formula & space group & system & theory & remark & result & expt. \\
\hline
monoclinic Sc$_{4}$Se$_{3}$SCl$_{4}$ & P2$_{1}$/m, monoclinic & - & r²SCAN+D4 & - & bulk modulus 29 GPa & - \\
(010)-oriented monoclinic Ca$_{2}$AgReO$_{6}$ surface & P2$_{1}$/c, monoclinic & - & r2SCAN meta-GGA & - & surface energy 0.71 J/m² & - \\
zincblende magnesium telluride & - & - & HSEsol & - & volume 33.2 Å³ per atom & MgTe (P63mc): volume 33.00 Å³/atom (diffraction) \\
Ti17TaIr18 & P4/mmm & - & r2SCAN meta-GGA & the magnetic order is undecided & net moment 0.00 μB per atom & - \\
orthorhombic BaHgS$_{2}$ & Pmc2$_{1}$, orthorhombic & neutral vacant mercury site, Hg-rich limit & r²SCAN+rVV10 & - & defect formation energy 2.02 eV & - \\
hexagonal TaAlB$_{4}$ & P6/mmm, hexagonal & - & r2SCAN meta-GGA & - & volume 8.8 Å³ per atom & - \\
tetragonal KIr$_{4}$GaAl$_{2}$Ge & P4/nmm, tetragonal & - & r²SCAN+rVV10 & - & calculated band gap 0.00 eV & - \\
orthorhombic GaOBr (gallium oxide bromide) & Pca2$_{1}$, orthorhombic & - & HSE06+D3 & - & net moment 0.00 μB per atom & - \\
Rb4Ba4TiNb2WO15(O2) & P1 & - & r2SCAN meta-GGA & - & shear modulus 24 GPa; Young's modulus 62 GPa & - \\
rhombohedral Tl$_{3}$MgCdTa$_{3}$O$_{14}$ & R-3m, rhombohedral & - & r²SCAN+rVV10 & - & density 9.04 g/cm³; energy above competing phases 47 meV/atom; cohesive energy 5.59 eV/atom & - \\
orthorhombic Ni$_{8}$Pt$_{8}$B & Amm2, orthorhombic & - & r2SCAN meta-GGA & - & energy of formation -0.14 eV per atom & - \\
hexagonal Ge$_{2}$WN$_{4}$ & P6$_{3}$/mmc, hexagonal & - & HSE06 hybrid DFT & - & calculated band gap 1.47 eV & - \\
monoclinic KSr$_{2}$Cr$_{4}$P$_{4}$ & C2/m, monoclinic & - & r²SCAN+rVV10 & - & shear modulus 18 GPa; Young's modulus 45 GPa & - \\
half-Heusler LuPtSb & F-43m & - & r2SCAN meta-GGA & - & energy of formation -1.31 eV per atom & - \\
YSnSi & Cmcm & - & r2SCAN meta-GGA & - & net moment 0.00 μB per atom & - \\
holmium digermanate pyrogermanate & - & - & HSE06 hybrid DFT & 4f levels left out & calculated band gap 5.77 eV & - \\